Simulation summary

Crystal & Space group & Case & Method & Remark & Result & experiment \\
\hline
orthorhombic Cu2SiP2 & Pmmm & at a pressure of 10 GPa & PBE & - & volume 14.1 Å³/atom & - \\
tetragonal BaSrZr2O6 & I-42m & - & r2SCAN & - & lattice constant a 5.850 Å; lattice constant c 8.408 Å; density 5.810 g/cm³; mean distance to the nearest neighbour 2.223 Å & - \\
tetragonal Ag3CuCo2Sn2 & P-4m2 & - & vdW-DF-cx & - & density of states within about 0.2 eV of the Fermi level 0.699 states/eV per atom; spin polarisation near the Fermi level -32.15 %; largest spin moment on one atom 0.962 μB & - \\
cubic PtFeNi6 & Fm-3m & - & PET-OMat-S (machine-learned potential) & - & lowest optical phonon at the zone centre (negative if imaginary) 106.7 cm⁻¹ & - \\
ZrGeO4 & Pmn21 & -1.5% biaxial strain in the (100) plane & PET-OMAD-S (machine-learned potential) & - & energy relative to the unstrained cell 5.553 meV/atom; mean in-plane stress, positive in tension -5.449 GPa & - \\
HfTiC2 & R-3m & - & PET-OMat-S (machine-learned potential) & - & volume 11.4 Å³/atom & - \\
hexagonal ZrN & P63/mmc & (11-20) plane strained biaxially by -0.5% & PET-MAD-S 1.6 (machine-learned potential) & - & lowest optical phonon at the zone centre (negative if imaginary) 171.1 cm⁻¹ & - \\
rhombohedral ordered Sc0.5Ga0.5N & R-3m & - & PBEsol & - & static dielectric constant 46.2 & - \\
zinc-blende ZnTe & - & (111) plane strained biaxially by +1% & LDA & - & energy relative to the unstrained cell 1.538 meV/atom; mean in-plane stress, positive in tension 1.127 GPa & - \\
ScZrGa2 & Pmmm & -2% biaxial strain in the (001) plane & PBEsol & - & longest distance from Sc to its first shell of neighbours 3.099 Å; strain normal to the (001) plane 2.364 % & - \\
cubic Li4CoF7 & F-43m & - & PBEsol & doubtful & density of states within about 0.4 eV of the Fermi level 0.325 states/eV per atom; spin polarisation near the Fermi level -97.00 % & - \\
cubic Cs2KAsI6 & Fm-3m & - & PBE & - & volume 49.5 Å³/atom & - \\
VNbO4 & Imm2 & - & LDA & - & largest spin moment on one atom 1.474 μB & - \\
rhombohedral Cs2ZnSeSO6 & R-3m & +1% (0001) biaxial strain, out-of-plane dimension fixed & MACE-MPA-0 (machine-learned potential) & - & energy relative to the unstrained cell 1.482 meV/atom; mean in-plane stress, positive in tension 1.269 GPa & - \\
monoclinic Sn4Ge2Se3Te3 & P2/m & - & LDA & - & formation energy -0.21 eV/atom & - \\
trigonal ordered AlP0.5As0.5 & P3m1 & [1-100]–[0001] shear strain: +1.2% & PBEsol & doubtful & electron effective mass 0.32 m_e & - \\
rhombohedral Bi2TeI & R-3m & (0001) plane strained biaxially by -2.4% & PBE+D3(BJ) & - & lattice constant a 4.290 Å; lattice constant c 54.12 Å; density 7.768 g/cm³; mean distance to the nearest neighbour 3.089 Å; shortest distance from Bi to its first shell of neighbours 3.022 Å; longest distance from Bi to its first shell of neighbours 3.264 Å & unstrained Bi2TeI (R-3m): a = 4.38 Å (XRD) \\
tetragonal Ag2YInS4 & I-4 & - & SevenNet-l3i5 (machine-learned potential) & - & lowest optical phonon at the zone centre (negative if imaginary) 34.63 cm⁻¹ & - \\
ScInTe3 & P3m1 & - & HSE06 & - & computed smallest direct gap 1.120 eV & - \\
tetragonal RuFe2Ni & P4/mmm & at a pressure of 20 GPa & PBE & - & magnetic moment 1.22 μB/atom & - \\
rhombohedral Fe2CoMn & R-3m & - & PBEsol & doubtful & Drude plasma energy (along c) 4.996 eV; resistivity times mean free path, ρλ (mean over directions) 4.594 10⁻¹⁶ Ω m²; resistivity times mean free path, ρλ (in the basal plane) 3.827 10⁻¹⁶ Ω m²; resistivity times mean free path, ρλ (along c) 7.668 10⁻¹⁶ Ω m² & - \\
cubic MgY4P4O & P-43m & - & r²SCAN+rVV10 & - & volume 21.4 Å³/atom & - \\
MgZnSnSe4 & I-4 & +0.75% shear strain between [001] and [100] & PET-MAD-S 1.6 (machine-learned potential) & - & energy relative to the unstrained cell 0.137 meV/atom; shear stress 0.210 GPa & - \\
tetragonal SrHfS3 & P4mm & - & RPBE & doubtful: it includes the strain energy of another functional's geometry & formation energy -1.74 eV/atom & - \\
trigonal VW2Mo3C6 & P3m1 & - & PBE & - & density of states within about 0.4 eV of the Fermi level 0.333 states/eV per atom & - \\
monoclinic ordered Ta0.75Nb0.25N & C2/m & - & PET-OMat-S (machine-learned potential) & - & volume 10.8 Å³/atom & - \\
trigonal LaYS3 & P3m1 & -0.5% axial strain in the [11-20] direction & GW (G₀W₀@PBE) & - & computed band gap 3.09 eV & unstrained LaYS3 (P21/m): band gap 2.0 eV (at an unstated temperature) \\
tetragonal ordered Hf0.75Zr0.25O2 & P-42m & -1% axial strain in the [001] direction & PET-OMat-S+D3(BJ) (machine-learned potential) & - & volume 11.0 Å³/atom & - \\
monoclinic ordered PbS0.5Se0.5 & C2/m & - & r2SCAN & - & elastic Debye temperature 215.6 K & - \\
B31 NiSi & - & at a pressure of 4 GPa & PBEsol & - & longest distance from Ni to its first shell of neighbours 2.643 Å; change in volume -2.057 % & - \\
monoclinic RbCoGe3O8 & C2 & - & PBE+U & - & lattice constant a 9.361 Å; lattice constant b 14.05 Å; lattice constant c 7.682 Å; β of the conventional cell 116.8 ° & - \\
trigonal ordered Cd0.5Zn0.5O & P3m1 & - & HSE03 & - & computed band gap 1.22 eV & - \\